| crystal | symmetry | case | method | remark | result | measured |
|---|---|---|---|---|---|---|
| H2Mg2SiO5 | Imm2 | +2% biaxial strain in the (001) plane | HSE06@PBE | - | calculated direct band gap 6.438 eV | - |
| tetragonal BaCaSn$_{2}$O$_{6}$ | P4/mmm | - | LDA | - | bulk modulus B 169 GPa | - |
| rhombohedral ZrSiC$_{2}$ | R3m | - | PBE | - | m$_{h}$* (harmonic average over directions) 0.771 m₀ | - |
| trigonal YScInN$_{3}$ | P$\bar{3}$m1 | ordering with P$\bar{3}$m1 symmetry, 0% of pairs unlike | PET-OMat-S (machine-learned potential) | - | relative energy E$_{rel}$ (reference: P3m1 ordering) -4.923 meV per atom | - |
| tetragonal iron(II) bromide | P4$_{2}$/mnm | - | PBE | not the ground state | net magnetic moment μ 1.3 μB per atom | FeBr2 (P-3m1): saturation moment per atom = 1.416 μB (in a saturating field, 4.2 K, magnetization above the metamagnetic transition at 3.15 T) |
| monoclinic MoPt$_{5}$ | Cm | - | LDA | - | V/N 15 Å³ per atom | - |
| trigonal MgZn$_{3}$O$_{4}$ | P3m1 | +1.6% uniaxial strain parallel to [1$\bar{1}$00] | HSE06@PBE | - | calculated band gap E$_{g}$ 3.1 eV | MgZn3O4 (alloy, P63mc): band gap = 3.83 eV (film, optical absorption) |
| WC-type tungsten mononitride | - | (11$\bar{2}$0)-plane biaxial strain: -1% | PBE | - | V/N 10 Å³ per atom | unstrained WN (P-6m2): volume = 10.23 Å³/atom (diffraction) |
| BeSnO2 | I-42d | - | PBE | - | calculated direct band gap 0.831 eV | - |
| TaNbO5 | Pm | - | rSCAN | doubtful: it includes the strain energy of another functional's geometry | formation energy per atom -3.0 eV atom⁻¹ | - |
| rhombohedral ScCdInO$_{4}$ | R3m | under 7.5 GPa pressure | r²SCAN | - | m$_{h}$* (harmonic average over directions) 2.059 m₀ | - |
| Zr4MoC5 | R-3m | - | r²SCAN | - | lattice parameter a 3.278 Å; length of lattice vector c 40.13 Å; ρ$_{calc}$ 6.947 g/cm^3; average nearest-neighbor distance 2.305 Å; minimum first-shell distance around Mo 2.238 Å; d$_{max}$ from Mo to its first coordination shell 2.238 Å | - |
| SnGeSe$_{2}$ | - | 2D sheet, +1% in-plane biaxial strain | PBEsol | - | calculated band gap E$_{g}$ 0.9 eV | - |
| monoclinic InGaS$_{2}$ | Pm | - | r²SCAN+D3(BJ) | - | calculated band gap E$_{g}$ 1.4 eV | - |
| hexagonal Cd$_{4}$As$_{2}$Se | P$\bar{6}$m2 | - | r²SCAN | - | lattice parameter a 4.568 Å; length of lattice vector c 11.45 Å; ρ$_{calc}$ 5.444 g/cm^3; average nearest-neighbor distance 2.585 Å | - |
| Cr2Ni3O8 | Cmce | - | PBE+U | - | V/N 11 Å³ per atom | - |
| cinnabar-type CdTe | P3221 | - | r²SCAN | - | V/N 31 Å³ per atom | CdTe (F-43m): volume = 34.01 Å³/atom (diffraction) |
| perovskite gadolinium scandate | - | +3% [100] uniaxial strain, lateral dimensions fixed | PBE | - | average nearest-neighbor distance 2.158 Å; minimum first-shell distance around Sc 2.121 Å; d$_{max}$ from Sc to its first coordination shell 2.171 Å | - |
| monoclinic Ga$_{2}$AlBP$_{4}$ | Pm | (001)-plane biaxial strain: -4.5% | PBEsol | - | calculated band gap E$_{g}$ 0.0 eV | - |
| trigonal Al$_{3}$As$_{2}$Sb | P3m1 | - | PBE | - | V/N 26 Å³ per atom | - |
| orthorhombic LiCuO | Cmcm | - | PBEsol | - | ρ$_{calc}$ 3.829 g/cm^3; average nearest-neighbor distance 1.833 Å; lattice parameter a 3.391 Å; b-axis lattice constant 9.153 Å; length of lattice vector c 4.834 Å; shortest Cu nearest-neighbor distance 1.825 Å | - |
| trigonal Cd$_{5}$MgS$_{5}$Se | P3m1 | - | PBEsol | - | CBM effective mass 0.13 m₀ | - |
| Sn2GePb5 | Pmm2 | - | PBE | - | electronic DOS in a window of about ±0.2 eV centered on the Fermi energy 0.213 states/eV per atom; isotropic shear modulus μ (Hill approximation) 13.48 GPa; VRH Young's modulus 35.06 GPa | - |
| Zr2Ni | I4/mcm | +1.2% biaxial strain in the (001) plane | LDA | - | strain along the (001) plane normal -1.323 % | - |
| monoclinic Ga$_{2}$AlP$_{3}$ | Cc | - | PET-OMat-S+D3(BJ) (machine-learned potential) | - | relative energy E$_{rel}$ (reference: Imm2 ordering) 0.050 meV per atom | - |
| orthorhombic GeSi$_{7}$ | Pmm2 | under 2 GPa pressure | LDA | - | V/N 19 Å³ per atom | - |
| trigonal V$_{2}$WHfN$_{4}$ | P3m1 | - | PBEsol | - | V/N 10 Å³ per atom | - |
| trigonal titanium dioxide | P3$_{2}$21 | (11$\bar{2}$0)-plane biaxial strain: +2.4% | PBEsol | - | E(ε) − E(0) 5.970 meV per atom; average in-plane stress (tensile positive) 2.191 GPa | - |
| hexagonal Ca$_{3}$SSe$_{2}$ | P$\bar{6}$m2 | ordering with P$\bar{6}$m2 symmetry, 25% of pairs unlike | HSE06@PBE | - | calculated band gap E$_{g}$ 3.0 eV | - |
| PbTeO3 | P21/m | - | r²SCAN+rVV10 | - | V/N 17 Å³ per atom | PbTeO3 (C2/c): volume = 17.46 Å³/atom (295 K, diffraction) |
| trigonal CdZnTe$_{2}$ | P3m1 | - | PBE | - | isotropic shear modulus μ (Hill approximation) 16.22 GPa; VRH Young's modulus 42.61 GPa; elastic constant C$_{11}$ 59.21 GPa; elastic constant C$_{12}$ 28.53 GPa; elastic constant C$_{13}$ 22.94 GPa | - |
| LuTaS$_{2}$Se$_{2}$ | - | 2D sheet, +0.5% in-plane biaxial strain | PBEsol | - | electronic DOS in a window of about ±0.2 eV centered on the Fermi energy 0.132 states/eV per atom; E(ε) − E(0) 0.309 meV per atom; average in-plane stress σ$_{2D}$ (+ tensile, − compressive) 0.353 N/m | - |